We ran PET-MAD-S 1.6 (machine-learned potential) on Hf5C2N3 (space group R-3m) and found that its average volume per atom is 12.0 Å3/atom.
We ran PBEsol on ZrCe (space group R-3m, rhombohedral) (remark: doubtful) and found that its average volume per atom is 23.9 Å3/atom.
We ran MACE-MPA-0 (machine-learned potential) on Ag2YTm (space group Fm-3m, cubic) (+0.75% biaxial strain in the (111) plane) and found that its average volume per atom is 24.0 Å3/atom.
When RuZrSr2O6 (space group I4/m, tetragonal) is calculated with MACE-MPA-0 (machine-learned potential), the average volume per atom is 13.5 Å3/atom.
Measurements on TaC (Fm-3m) find a volume of 11.04 Å³/atom (diffraction). When tantalum monocarbide (space group P6_3/mmc, hexagonal) is calculated with MACE-MPA-0 (machine-learned potential), the average volume per atom is 13.1 Å3/atom.
When Zr3N2O3 (space group Cmc21) is calculated with r2SCAN, the average volume per atom is 14.4 Å3/atom.
In the lab, unstrained Zn3As2 (Pn-3m) shows a volume of 19.61 Å³/atom (diffraction). When Zn3As2 (space group Ia-3) (+2% biaxial strain in the (001) plane) is calculated with r2SCAN, the average volume per atom is 20.7 Å3/atom.
When NiCoAs2 (space group P-3m1, trigonal) is calculated with vdW-DF2, the average volume per atom is 15.8 Å3/atom.
We ran PBEsol on Pb3Se2Te (space group P-3m1, trigonal) (+1.5% biaxial strain in the (0001) plane) and found that its average volume per atom is 30.3 Å3/atom.
When Sn2Ag3Au3 (space group Pmm2, orthorhombic) (+0.8% uniaxial strain along [010]) is calculated with PET-OMAD-S (machine-learned potential), the average volume per atom is 18.8 Å3/atom.
We ran PBE on In5GaN6 (space group P3m1, trigonal) (+3% biaxial strain in the (11-20) plane) and found that its average volume per atom is 16.0 Å3/atom.
We ran PBEsol on ordered Al0.25In0.75P (space group P-43m, cubic) (+2% uniaxial strain along [110]) and found that its average volume per atom is 24.2 Å3/atom.
In the lab, unstrained InBi (P4/nmm) shows a volume of 29.88 Å³/atom (diffraction). We ran PBEsol on InBi (space group F-43m) (+2% biaxial strain in the (110) plane) and found that its average volume per atom is 38.4 Å3/atom.
When SnZnS2 (space group P-6m2, hexagonal) is calculated with rev-vdW-DF2, the average volume per atom is 27.3 Å3/atom.
When Hf3GeO8 (space group Pmm2, orthorhombic) is calculated with PBEsol, the average volume per atom is 10.7 Å3/atom.
When CoAl3 (space group P4/mmm) (+2.4% uniaxial strain along [100]) is calculated with PBE, the average volume per atom is 14.3 Å3/atom.